Benchmark for elpasolite Cs2NaBiF6 (Fm-3m)

Volume: calculated: PET-OMat-S (machine-learned potential) 20.34 Å³/atom; MACE-MPA-0 (machine-learned potential) 20.75 Å³/atom; HSE06 19.8 Å³/atom; r2SCAN+rVV10 18.7 Å³/atom; PBEsol+D3(BJ) 18.4 Å³/atom; PBE0 19.78 Å³/atom; SevenNet-l3i5 (machine-learned potential) 20.23 Å³/atom; LDA 17.76 Å³/atom; PBE 20.45 Å³/atom; HSEsol 18.92 Å³/atom; PBE+U 19.79 Å³/atom; PBEsol 19.12 Å³/atom; r²SCAN 19.19 Å³/atom; PET-MAD-S 1.6 (machine-learned potential) 19.13 Å³/atom | experiment: 19.40 Å³/atom (diffraction)
Lattice constant a: calculated: PBE 9.339 Å; PBEsol 9.145 Å; r²SCAN 9.144 Å | experiment: 9.19 Å (diffraction)